Computed values

DFT (PBEsol) run on CoPd5Br2, isolated sheet, at the lattice parameters of CoPd5I2 finished: workfunction = 4.94 eV
PW91 run on TaVS5 [Pm] finished: density of states within about 0.2 eV of the Fermi energy = 0.487 states/eV per atom
DFT (PBEsol) run on Ni8GeSi3 [Pm] finished: length of lattice vector a = 4.951 Å, lattice parameter b = 3.722 Å, length of lattice vector c = 7.050 Å, ρ = 8.007 g/cm³, nearest-neighbor distance averaged over all atoms = 2.309 Å, lattice parameter β (conventional cell) = 90.25 °
DFT (r2SCAN) run on ZrSiS [P4/nmm], ε_biax = +1% in the (001) plane finished: cell volume per atom = 17.3 Å^3/atom; vs lab value: unstrained ZrSiS (P4/nmm): volume = 16.86 Å³/atom (diffraction)